DFT results

We ran hybrid DFT (HSE06) on orthorhombic SrYMg4Pt2 in #38 (+1% uniaxial strain parallel to [100]) and found that its density of states within about 0.2 eV of the Fermi energy is 0.447 states/eV per atom.
We ran DFT (LDA) on rocksalt CeN (+1% (111) biaxial strain, out-of-plane dimension fixed) and found that its density of states within about 0.2 eV of the Fermi energy is 1.506 states/eV per atom and its mean Fermi velocity ⟨vF⟩ is 1.893 10⁵ m/s.
We ran LAK on trigonal Zr3NbAl2C2 in #156 and found that its density of states within about 0.2 eV of the Fermi energy is 0.357 states/eV per atom.
Experimentally, CoPt (P4/mmm) has an ordered moment of 1.7 μB (for Co, on a powder). When L10 CoPt in #123 is calculated with PBEsol+SOC, the density of states within about 0.2 eV of the Fermi energy is 1.134 states/eV per atom, the largest atomic spin magnetic moment is 1.768 μ_B and the maximum absolute local orbital moment is 0.090 μ_B.
When Lu2IrCo in P4/mmm (at 10 GPa) is calculated with MS-PBEl, the density of states within about 0.2 eV of the Fermi energy is 0.350 states/eV per atom, the mean Fermi velocity ⟨vF⟩ is 6.579 10⁵ m/s, the degree of spin polarisation around EF is 6.67 % and the largest atomic spin magnetic moment is 1.164 μ_B.
We ran hybrid DFT (HSE06) on cubic Pt7Ni in #225 (-3% uniaxial strain parallel to [111]) and found that its density of states within about 0.2 eV of the Fermi energy is 0.587 states/eV per atom, its degree of spin polarisation around EF is -3.25 % and its largest atomic spin magnetic moment is 1.522 μ_B.
When trigonal HfTiVTe6 in #156 (+1.6% (0001) biaxial strain, out-of-plane dimension fixed) is calculated with DFT (LDA), the density of states within about 0.2 eV of the Fermi energy is 0.596 states/eV per atom, the degree of spin polarisation around EF is 43.58 % and the largest atomic spin magnetic moment is 1.353 μ_B.
We ran MN15-L on cubic NbNi2 in #227 (-0.8% (001) biaxial strain) and found that its density of states within about 0.2 eV of the Fermi energy is 1.693 states/eV per atom.
When unstrained FeSn2 (tetragonal, I4/mcm) is measured, the ordered moment is 1.6 μB (for Fe, neutron diffraction). We ran MVS on CuAl2-type FeSn2 (sheared by +3% between the [100] and [001] axes) and found that its density of states within about 0.2 eV of the Fermi energy is 0.518 states/eV per atom, its degree of spin polarisation around EF is -34.87 % and its largest atomic spin magnetic moment is 2.289 μ_B.
When orthorhombic CoB in #62 (sheared by +4.5% between the [100] and [010] axes) is calculated with DFT-PBEsol (remark: doubtful: the average over energy may be far from the value at the Fermi level itself, and can even change the other way), the density of states within about 0.2 eV of the Fermi energy is 0.185 states/eV per atom.
When Tl4Se5Te in I4/m (at 2 GPa) is calculated with rMS-RPBEl, the density of states within about 0.2 eV of the Fermi energy is 0.510 states/eV per atom.
We ran optB86b-vdW on orthorhombic Ta4IrCu3 in #47 (+1.5% uniaxial strain parallel to [010]) and found that its density of states within about 0.2 eV of the Fermi energy is 0.747 states/eV per atom.